DFT results

With rVV10, we obtain for B2 GaRu (Pm-3m) (at the lattice parameters of RuAl) an electronic DOS in a window of about ±0.2 eV centered on the Fermi energy of 0.954 states/eV per atom and a Fermi velocity averaged over the Fermi surface of 4.555 10⁵ m/s.

With PBE, we obtain for N3Ta2W (P-62m) an electronic DOS in a window of about ±0.2 eV centered on the Fermi energy of 0.498 states/eV per atom, an isotropic shear modulus μ (Hill approximation) of 136.4 GPa, a Hill-averaged Young's modulus of 357.5 GPa, a C11 of 466.8 GPa, a C12 of 255.8 GPa and a C13 of 196.2 GPa.

Calculations on NbSi6Ti2 (C222) with RPBE yield an electronic DOS in a window of about ±0.2 eV centered on the Fermi energy of 0.307 states/eV per atom.

With LDA, we obtain for CGePbTe (R3m) an electronic DOS in a window of about ±0.2 eV centered on the Fermi energy of 0.242 states/eV per atom.

With revPBE, we obtain for CaZr2Pb2 (P4/nmm) an electronic DOS in a window of about ±0.2 eV centered on the Fermi energy of 1.230 states/eV per atom.

With PBE, we obtain for Ga3Zr (I4/mmm) an electronic DOS in a window of about ±0.2 eV centered on the Fermi energy of 0.288 states/eV per atom and a Fermi velocity averaged over the Fermi surface of 7.199 10⁵ m/s.

Calculations on Pd with PBEsol yield an electronic DOS in a window of about ±0.2 eV centered on the Fermi energy of 2.115 states/eV per atom, a Fermi velocity averaged over the Fermi surface of 2.986 10⁵ m/s, an isotropic shear modulus μ (Hill approximation) of 53.96 GPa, a Hill-averaged Young's modulus of 148.8 GPa, a C11 of 247.4 GPa and a C12 of 184.1 GPa. Experiment gives it a shear modulus of 50 GPa (fcc, 293 K), a Young's modulus of 117 GPa (99.5% purity), a C11 of 227.1 GPa (single crystal, 300 K) and a C12 of 173 GPa (single crystal, 298 K).

Calculations on fluorite-type CoSi2 with LDA yield an electronic DOS in a window of about ±0.2 eV centered on the Fermi energy of 0.331 states/eV per atom and a Fermi velocity averaged over the Fermi surface of 7.724 10⁵ m/s.

With r2SCAN, we obtain for a two-dimensional (2D) nanosheet of In2Te3 (at the lattice parameters of Sb2Te3) (remark: doubtful) an electronic DOS in a window of about ±0.2 eV centered on the Fermi energy of 0.243 states/eV per atom.

Calculations on TaTi (Cmmm) (+2% equibiaxial strain in (001)) with rSCAN yield an electronic DOS in a window of about ±0.2 eV centered on the Fermi energy of 1.721 states/eV per atom, a Fermi velocity averaged over the Fermi surface of 3.572 10⁵ m/s, a strain energy Es of 7.995 meV atom⁻¹ and a mean in-plane stress σ∥ (positive = tensile) of 3.482 GPa.

With LAK, we obtain for Al4NbNi2Ta (Cm) (P = 7.5 GPa) an electronic DOS in a window of about ±0.2 eV centered on the Fermi energy of 0.703 states/eV per atom.

With PBEsol, we obtain for FePt (Pm-3m) (remark: not the ground state) an electronic DOS in a window of about ±0.2 eV centered on the Fermi energy of 1.383 states/eV per atom, a spin polarization near the Fermi level of -81.71 % and a largest local spin magnetic moment μ_spin of 2.930 μB. Experiment gives FePt (P4/mmm) an ordered moment of 2.8 μB (for Fe).

Calculations on Hf3V2N5 (Immm) (on the lattice of Hf3Zr2N5) with PBE yield an electronic DOS in a window of about ±0.2 eV centered on the Fermi energy of 0.502 states/eV per atom.

With r2SCAN, we obtain for ZrTa2Si6 (C222) an electronic DOS in a window of about ±0.2 eV centered on the Fermi energy of 0.210 states/eV per atom.

With PBEsol, we obtain for C2Hf2NNb (P3m1) an electronic DOS in a window of about ±0.2 eV centered on the Fermi energy of 0.263 states/eV per atom, an orientationally averaged unscreened plasma frequency of 4.832 eV, a basal-plane Drude plasma energy ħω_p of 5.182 eV, a ħω_p,c of 4.042 eV, an orientationally averaged ρλ figure of merit of 13.72 10⁻¹⁶ Ω m² and a resistivity–mean free path product in the basal plane of 12.09 10⁻¹⁶ Ω m².

With LDA, we obtain for CGe2PbSi2 (P3m1) an electronic DOS in a window of about ±0.2 eV centered on the Fermi energy of 0.261 states/eV per atom.

Calculations on NbV (Cmmm) with LDA yield an electronic DOS in a window of about ±0.2 eV centered on the Fermi energy of 1.598 states/eV per atom and a Fermi velocity averaged over the Fermi surface of 4.024 10⁵ m/s.

Calculations on CuSe2 (Pnnm) with WC yield an electronic DOS in a window of about ±0.2 eV centered on the Fermi energy of 0.485 states/eV per atom.

Calculations on SiW (P-6m2) with PBE yield an electronic DOS in a window of about ±0.2 eV centered on the Fermi energy of 0.333 states/eV per atom and a Fermi velocity averaged over the Fermi surface of 4.873 10⁵ m/s.

With rev-vdW-DF2, we obtain for PRuTi (P-62m) an electronic DOS in a window of about ±0.2 eV centered on the Fermi energy of 0.764 states/eV per atom.

Calculations on ZrW2 (Fd-3m) (+2.25% biaxial strain in the (001) plane) with PBE yield an electronic DOS in a window of about ±0.2 eV centered on the Fermi energy of 0.479 states/eV per atom, a strain energy Es of 16.78 meV atom⁻¹ and a mean in-plane stress σ∥ (positive = tensile) of 6.321 GPa.

Calculations on Al2In2NSb3 (Pmm2) with vdW-DF-C09 yield an electronic DOS in a window of about ±0.2 eV centered on the Fermi energy of 0.213 states/eV per atom.

Calculations on Ti2WMoC4 (C2/m) (+3% biaxial strain in the (001) plane) with PBE yield an electronic DOS in a window of about ±0.2 eV centered on the Fermi energy of 0.347 states/eV per atom, a strain energy Es of 35.36 meV atom⁻¹ and a mean in-plane stress σ∥ (positive = tensile) of 17.48 GPa.

Calculations on rock-salt CdTe with PBEsol yield an electronic DOS in a window of about ±0.2 eV centered on the Fermi energy of 0.456 states/eV per atom and a Fermi velocity averaged over the Fermi surface of 5.416 10⁵ m/s.